Calculated properties

1. RhTaO4 (Cmmm, no. 65): LDA average DOS within approximately ±0.2 eV of the Fermi level 0.230 states/eV per atom
2. K2TaNbO6 (Imm2, no. 44), biaxial ε∥ = +1%, (010) plane: r²SCAN longest O bond length in the first coordination shell 2.175 Å, (010) out-of-plane strain -0.488 %
3. Au2SnSb (R-3m, no. 166): LDA formation energy -0.11 eV/atom
4. ZnIr2Ga (Fm-3m, no. 225): MS2 average DOS within approximately ±0.2 eV of the Fermi level 0.228 states/eV per atom, Fermi velocity averaged over the Fermi surface 10.22 10⁵ m/s
5. CsLiI2 (P4/nmm, no. 129), -3% axial strain in the [001] direction: GAM calculated smallest direct gap 3.611 eV
6. Zr3TaN (Pm-3m, no. 221): GGA-PBEsol (remark: without LO-TO splitting) highest phonon wavenumber at q = 0 (without LO–TO splitting) 536 cm-1
7. L10 NiFe (P4/mmm, no. 123), -3% axial strain in the [100] direction: r²SCAN net magnetization 1.74 Bohr magnetons per atom; vs experiment: unstrained Fe0.5Ni0.5 (alloy, Fm-3m): saturation moment per atom = 1.56 μB (single crystal, 300 K, disordered, volume magnetization)
8. Mg4AsPN6 (Cm, no. 8): GGA-PBEsol static relative permittivity 9.4
9. PbCdSn2Se4 (Pmmm): r²SCAN a-axis length 4.197 Å, b 6.023 Å, unit cell dimension c 8.452 Å, crystallographic density Dx 6.785 g/cm3, mean nearest-neighbour distance 2.928 Å
10. B2PAs (P-4m2, no. 115), biaxial ε∥ = +1.5%, (100) plane: GFN1-xTB (tight binding) V/N 12.8 Å3/atom
11. Sr2CoIrIn4 (Amm2, no. 38): GGA-PBEsol polycrystalline longitudinal sound velocity 3.477 km s⁻¹, polycrystalline transverse sound velocity 1.904 km s⁻¹, Debye temperature (elastic) 222.2 K
12. Ba2SrLu4O9 (R3, no. 146): GGA-PBEsol directionally averaged hole effective mass (harmonic mean) 1.086 m_e, arithmetic mean of the Voigt and Reuss shear moduli 56.84 GPa, Hill Young's modulus EH 147.8 GPa, single-crystal elastic constant C11 213.5 GPa, single-crystal elastic constant C12 95.06 GPa, single-crystal elastic constant C13 64.73 GPa
13. Na2InSbI3Br3 (P1, no. 1): MACE-MPA-0 (machine-learned potential) polycrystalline transverse sound velocity 1.070 km s⁻¹, Debye temperature (elastic) 104.9 K
14. 1T-HfS2 (P-3m1), -4.5% uniaxial strain along [11-20]: QSGW calculated band gap 1.75 eV; vs experiment: unstrained HfS2 (1T layered, P-3m1): band gap = 2.0 eV
15. yttrium orthoaluminate (P3m1, no. 156): GGA-PBEsol bulk modulus 99 GPa; vs experiment: YAlO3 (Pnma): bulk modulus = 192 GPa
16. Pt2Se2ClF3 (P1, no. 1), same cell size and shape as Pt2Te2ClF3: DD-r2SCANH calculated band gap 2.95 eV